Simulation summary

1. cubic SrTiO3 in Pm-3m: r2SCAN+D3 effective isotropic shear modulus μ 126 GPa, isotropic Young's modulus 310 GPa, Poisson's ratio of a randomly oriented polycrystal 0.234, elastic stiffness constant C11 364 GPa, elastic stiffness constant C12 109 GPa, elastic stiffness constant C13 109 GPa; vs experiment: shear modulus = 112.8 GPa (pulse-echo ultrasonics at ambient conditions), Young's modulus = 285 GPa, Poisson's ratio = 0.226 (perovskite, 298 K, Hill average of single-crystal elastic constants, ultrasonic pulse), C11 = 316 GPa (cubic, single crystal, 298 K, adiabatic), C12 = 102.5 GPa (single crystal, 293 K, ultrasonic)
2. α-BiB3O6: DFT-PBEsol electronic part of the relative permittivity (ε_el) 3.48; vs experiment: electronic permittivity = 3.3 (monoclinic, single crystal, along c, 300 K, polarized IR reflectivity)
3. monoclinic potassium copper indium selenide (K2CuIn3Se6) in C2/c: B3LYP cell length a 11.781 angstrom, cell parameter along the b axis 11.834 angstrom, cell length c 21.932 angstrom, angle β between lattice vectors a and c 97.84 degrees
4. hexagonal intermetallic YGa2 in P6/mmm: r2SCANh mean atomic volume 20.8 Å3/atom; vs experiment: volume = 21.05 Å³/atom (diffraction)
5. rutile MgF2 in P42/mnm, on the r2SCAN+rVV10 structure: DFT-r2SCAN electronic part of the relative permittivity (ε_el) 1.95; vs experiment: electronic permittivity = 1.91 (rutile)
6. cubic cobalt sulfide (Co3S4) in Fd-3m: RPBE heat of formation -0.33 eV atom⁻¹; vs experiment: formation enthalpy = -347.5 kJ/mol (linnaeite, 298 K)
7. monoclinic K2SiO3 in P21/c: vdW-DF2 heat of formation -2.55 eV atom⁻¹; vs experiment: K2SiO3 (phase not stated): formation enthalpy = -372.5 kcal/mol, or -2.692 eV/atom (298 K)
8. trigonal chromium nitride (Cr2N) in P-31m: PET-OMATPES (a learned potential that was trained on r2SCAN), at its own relaxed structure and not DFT's mean atomic volume 9.5 Å3/atom; vs experiment: volume = 9.97 Å³/atom (diffraction)
9. GdRu2 in P63/mmc: B3LYP heat of formation -0.37 eV atom⁻¹; vs experiment: formation enthalpy = -65.1 kJ/mol (powder, direct synthesis calorimetry)
10. orthorhombic ytterbium chloride (YbCl2) in Pbca: r2SCAN0 mean atomic volume 25.5 Å3/atom; vs experiment: volume = 25.61 Å³/atom (diffraction)
11. tetragonal ADA (NH6AsO4): PBE0 mean atomic volume 9.7 Å3/atom; vs experiment: volume = 9.53 Å³/atom (diffraction)
12. monoclinic CaSnSiO5 in C2/c: rev-vdW-DF2 calculated electronic band gap 3.40 eV
13. pyrite FeS2 in Pa-3: PBE+D3 compression modulus 171 GPa; vs experiment: bulk modulus = 143 GPa (pyrite, from single-crystal elastic constants)
14. tetragonal gadolinium rhodium silicide (GdRh2Si2) in I4/mmm: DFT-PBEsol (remark: in its own antiferromagnetic order) net spin moment 0.00 μ_B/atom
15. gray antimony (Sb): RPBE speed of sound for longitudinal waves 2.86 km/s, transverse speed of sound 1.72 km/s, T_Debye 164 K; vs experiment: longitudinal speed of sound = 3140 m/s, or 3.14 km/s (rhombohedral, 293 K), transverse speed of sound = 1800 m/s, or 1.8 km/s (α-As type), Debye temperature = 211 K (rhombohedral)
16. cubic Sr(NO3)2 in Pa-3: PBE0 electronic part of the relative permittivity (ε_el) 2.35; vs experiment: electronic permittivity = 2.46
17. CsCl-type LaAg in Pm-3m: optB86b-vdW compression modulus 56 GPa; vs experiment: bulk modulus = 48.9 GPa (270 K, from measured elastic constants)
18. xenotime TbPO4: DFT (LDA) (remark: the highest of several in any direction) Γ-point LO phonon wavenumber 1185 cm-1
19. cubic BaTiO3: r2SCAN+D3 mean atomic volume 12.6 Å3/atom; vs experiment: volume = 13.14 Å³/atom (298 K, diffraction)
20. TlTaS3 in Pnma: DFT-r2SCAN cell length a 9.340 angstrom, cell parameter along the b axis 3.519 angstrom, cell length c 14.456 angstrom; vs experiment: a = 9.228, b = 3.503, c = 14.209 Å (diffraction, on the paper's own axes)
21. hexagonal intermetallic VCo3 in P63/mmc: DFT-PBEsol heat of formation -0.23 eV atom⁻¹
22. monoclinic copper phosphide (CuP2) in P21/c: DFT-r2SCAN calculated direct band gap 1.03 eV
23. pyrite-type MnTe2 in Pa-3: revPBE heat of formation -0.15 eV atom⁻¹; vs experiment: formation enthalpy = -124.7 kJ/mol (powder, 298 K, EMF with liquid electrolyte)
24. defect chalcopyrite ZnGa2S4 in I-4: HSE06+D3 calculated electronic band gap 3.69 eV